Simulation summary

With r²SCAN+SOC, we obtain for the AlCu₂Pt(110) surface (F4̄3m) (6.3 Å slab) (remark: doubtful) a density of states within about 0.2 eV of the Fermi level of 0.425 states/eV per atom.
With r2SCAN meta-GGA, we obtain for a neutral Te vacancy in CuTa₄Te₄Se₄ (I4̄m2) (26-atom cell, μ_i = μ_i(pure element)) a formation energy of 1.99 eV.
With HSE06 hybrid DFT, we obtain for the (10-10) surface of Fe7Co2 (P-3m1) (13.7 Å film) a density of states within about 0.2 eV of the Fermi level of 0.250 states/eV per atom, a spin polarisation near the Fermi level of -40.84 % and a largest spin moment on one atom of 3.248 μB.
With DFT-LDA, we obtain for a neutral I vacancy (3-fold site) in vacancy-ordered double perovskite Rb₂TeI₆ (P4/mnc) (supercell of 36 atoms) (remark: doubtful) a calculated widest gap near the Fermi level of 0.711 eV. When undoped Rb2TeI6 (P4/mnc) is measured, the optical gap is 1.46 eV (300 K, diffuse reflectance).
With DD-r²SCANH, we obtain for Cl-site S (12-fold site) in SrBa₂Cl₆ (P6̄2m) (doped with 2.78% sulfur) (remark: doubtful) a calculated widest gap near the Fermi level of 3.867 eV.
Calculations on the Ru₂Mo₄NbTi(112̄0) surface (R3̄m) (4.4 Å slab) with HSE06 hybrid DFT yield a work function of 4.39 eV.
Calculations on ZnCdMgSeS₂ (C2) with SOGGA11-X (remark: doubtful: it includes the strain energy of another functional's geometry) yield an energy of mixing from MgCdZnS3 and MgCdZnSe3 in the Imm2 structure of 1.822 meV/atom.
With PET-MAD-S 1.6 (machine-learned potential), we obtain for a neutral Ta vacancy (11-fold site) in Al₃Ta₅ (Fmmm) (in the aluminum-rich limit, using a cell of 32 atoms) a formation energy of 3.01 eV.
With DFT (PBEsol), we obtain for Cr4Ru (I4/m) a bulk modulus of 291 GPa.
Calculations on Ga₃AuLa₃Ge₂ (P6̄2m) with r²SCAN+D3(BJ)-ATM+SOC yield a density of states within about 0.2 eV of the Fermi level of 0.481 states/eV per atom.
With PET-MAD-S 1.6 (machine-learned potential), we obtain for Sn₃Ba₄Ge₉ (Cm) a volume of 26.8 Å³/atom.
Calculations on neutral antisite Ga on the Ti sublattice in GaZnTi (P6̄m2) (36-atom cell, μ_i = μ_i(pure element)) with DFT (PBEsol) yield a formation energy of 1.45 eV.